Calculated properties

r2SCAN gives La3BiO7 in Cmcm a density of 6.96 g/cm³, an energy above competing phases of -62 meV/atom and a cohesive energy of 6.02 eV/atom.

r2SCAN predicts that TiCuGe in P4/nmm has a bulk modulus of 147 GPa.

HSE06 predicts that Si4O5(PO4)2 in P1 has a theoretical band gap of 7.33 eV.

r2SCAN+rVV10 predicts that MgZn2Te3 in I-4m2 has a shear modulus of 20 GPa and a Young's modulus of 51 GPa.

r2SCAN+rVV10 gives GaTi2VO8 in Pc a bulk modulus of 219 GPa.

r2SCAN predicts that Cu9O2 in Immm has an energy of formation of -0.16 eV per atom.

r2SCAN gives BaPaTaO6 in P312 a net moment of 0.00 μB per atom.

r2SCAN gives YMoS3 in R-3 a volume of 25.5 Å³ per atom.

r2SCAN+rVV10 gives K5Bi4InSe2S8 in R-3m a density of 4.83 g/cm³, an energy above competing phases of 15 meV/atom and a cohesive energy of 3.35 eV/atom.

r2SCAN predicts that a (112) slab of Ca2HfSiO6 in P21/c has an ionization potential of 6.27 eV.

HSE06 gives Cs2GeTeSe2 in C2/m a volume of 42.4 Å³ per atom.

r2SCAN+U predicts that FeAlO3 in C2/m has a volume of 10.4 Å³ per atom. Measurements on FeAlO3 (Pna21) find a volume of 9.82 Å³/atom (30 K, diffraction).

r2SCAN gives Rh7PdZn6Te in P3m1 an energy of formation of -0.36 eV per atom.

r2SCAN gives a (105) slab of Ru2PtGa4 in I4/mmm a work function of 4.73 eV.

HSE06 gives zinc diphosphide in I41/amd a density of 3.66 g/cm³. Measurements on ZnP2 (β, monoclinic, P21/c) find a density of 3.55 g/cm³.

r2SCAN gives zirconium(IV) oxide in Pnma an energy of formation of -3.60 eV per atom. As measured, ZrO2 (phase not stated) has a formation enthalpy of -1080 kJ/mol (298 K).

r2SCAN predicts that Cr4GaB4 in Immm has an energy of formation of -0.35 eV per atom.

r2SCAN+rVV10 predicts that OsC2O2I2 in Fdd2 has a net moment of 0.00 μB per atom.

r2SCAN+rVV10 gives CdZn3O4 in I-42m a theoretical least direct gap of 0.66 eV. As measured, CdZn3O4 (alloy, P63mc) has a band gap of 2.46 eV (film, near-band-edge luminescence).

a search for surface states (r2SCAN) predicts that InAlP2 in Pmc21 (remark: may differ on a face or cut of like energy) has a theoretical reach of empty surface states into the gap of 0.10 eV, a theoretical reach of filled surface states into the gap of 0.00 eV and a theoretical part of the gap that surface states fill of 0.10 eV.

r2SCAN predicts that the (001) surface of Pr5In2As4 in I4/mmm (remark: on the Pr side of (001), next to In and Pr) has an energy of H2's fragments side by side in r2SCAN of -0.72 eV.

r2SCAN+U+rVV10 predicts that CuGeSiO5 in Pnnm has a theoretical least direct gap of 2.51 eV.

the study of a defect (r2SCAN, against HSE06's band edges, with one trapped carrier's self-interaction removed) gives a hydrogen interstitial (H(i)) in dizinc titanate in R-3 a defect's formation energy in mid-gap, under the growth that favours it of 0.38 eV.

LDA predicts that Ti13Se12S14 in P-3m1 has a shear modulus of 35 GPa and a Young's modulus of 86 GPa.

r2SCAN predicts that Pt4AlGe2Si in P21 has a bulk modulus of 170 GPa.

r2SCAN+rVV10 predicts that a (10-14) slab of yttrium orthoborate in R-3c has an ionization potential of 6.11 eV.

HSE06 with spin-orbit coupling where it matters, over all directions gives melilite-type Ba2MgGe2O7 (carriers: electrons) a mean electron mass of 0.42 electron masses.

r2SCAN+rVV10 gives the (10-1) surface of (N2O)(SO2F2)3 in P1 a surface energy of 0.11 J/m².

r2SCANh predicts that MoTeO6 in R-3 has a volume of 12.0 Å³ per atom.

r2SCAN+U+rVV10 gives VO[BO2F(OH)] in P212121 a shear modulus of 48 GPa and a Young's modulus of 115 GPa.

the study of a defect (r2SCAN, against HSE06's band edges) predicts that an indium atom occupying a germanium lattice site (InGe) in SnGe7 in P-43m has a defect's formation energy in mid-gap, under the growth that favours it of 0.35 eV.

r2SCAN+rVV10 gives Zn6Ga5SbSe16 in P-4 a shear modulus of 26 GPa and a Young's modulus of 67 GPa.